First-principles data

chalcopyrite cadmium tin phosphide (I-42d) by HSE06+D3 => volume per atom 24.5 Å³ per atom
FeB-type YPt (Pnma) by r²SCAN => volume per atom 22.1 Å³ per atom
LaTcN3 (Pm-3m) by r2SCAN+rVV10 => volume per atom 12.1 Å³ per atom
LiCuS (P6_3/mmc) by r2SCAN+rVV10 => volume per atom 14.5 Å³ per atom
SrLuPt2P2 (P-3m1) by r²SCAN => volume per atom 20.1 Å³ per atom
La3Sn (Pm-3m) by r²SCAN => volume per atom 32.1 Å³ per atom; vs observed: volume 33.65 Å³/atom (diffraction)
indium selenoiodide (Pnnm) by HSE06+D3 => volume per atom 32.9 Å³ per atom; vs observed: InSeI (I41/a): volume 36.45 Å³/atom (diffraction)
Li2MgAu3 (P-3m1) by r²SCAN => volume per atom 15.8 Å³ per atom
Li4ThGe2 (R-3m) by r²SCAN => volume per atom 18.8 Å³ per atom
Na2BeI4 (Fd-3m) by r2SCAN+rVV10 => volume per atom 32.4 Å³ per atom
NiVO3 (P-1) by r2SCAN+U => volume per atom 9.8 Å³ per atom
LuScS2 (R-3m) by r²SCAN => volume per atom 18.5 Å³ per atom
CaMoTeO6 (P-421m) by r2SCAN+rVV10 => volume per atom 14.1 Å³ per atom
Mg2VN3 (Cc) by PBEsol => volume per atom 11.3 Å³ per atom
zirconium(IV) sulfate (P-3m1) by PBEsol => volume per atom 13.8 Å³ per atom; vs observed: Zr(SO4)2 (Pnma): volume 11.60 Å³/atom (diffraction)
filled skutterudite LaRu4As12 by r²SCAN => volume per atom 18.4 Å³ per atom